Computed values

## MgGa2O4 (Pnma), +2.25% [100]/[010] shear strain
DFT (r2SCAN) results
computed VBM–CBM gap: 3.79 eV

## CsGaBr6 (P1)
SCAN results
computed VBM–CBM gap: 2.53 eV

## La2Ni3MnGa4 (P-4m2)
hybrid DFT (HSE06) results
computed VBM–CBM gap: 0.00 eV

## SrHfTeO6 (P312)
PBE0 results
computed VBM–CBM gap: 5.46 eV

## Ba2PtNi3 (R-3m), ε_[0001] = +2%, uniaxial
DFT (r2SCAN) results
computed VBM–CBM gap: 0.00 eV

## FeCo3Pt (P21/m), biaxial ε∥ = -0.75%, (001) plane
PBEsol+DMFT results
computed VBM–CBM gap: 0.00 eV

## gamma-Si3N4, ε_[110] = -0.8%, uniaxial
LAK results
computed VBM–CBM gap: 4.39 eV
measured: unstrained Si3N4 (Fd-3m): band gap 4.85 eV (powder, soft X-ray emission and absorption)

## ordered Zr0.75Ti0.25O2 (P-43m)
evGW@r2SCAN results
computed VBM–CBM gap: 6.17 eV

## InBN2 (P3m1), lattice parameters set to GaBN2 values
QSGW results
computed VBM–CBM gap: 3.28 eV

## tetragonal AgInS2, ε_[110] = -1%, uniaxial
hybrid DFT (HSE06) results
computed VBM–CBM gap: 1.55 eV
measured: unstrained AgInS2 (chalcopyrite, I-42d): band gap 1.9 eV (direct, at unspecified low temperature, electroreflectance)

## InAl3Sb2As2 (R3m), (0001) biaxial strain, ε∥ = -2.25%, ε⊥ = 0
hybrid DFT (HSE06) results
computed VBM–CBM gap: 0.44 eV

## Au3InSb2 (Cmcm), ε_[100] = +2%, uniaxial
BLYP results
computed VBM–CBM gap: 0.00 eV

## ordered Ta2.5Nb0.5S4 (Pm), at 3 GPa
DFT (r2SCAN) results
computed VBM–CBM gap: 0.00 eV

## ZrSiGe2 (Pmm2)
DFT-PBEsol results
computed VBM–CBM gap: 0.00 eV

## InCuPbS3 (Ama2)
optB88-vdW results
computed VBM–CBM gap: 0.59 eV

## In2Al2NP3 (P3m1), lattice parameters set to Ga2Al2NP3 values
hybrid DFT (HSE06) results
computed VBM–CBM gap: 0.28 eV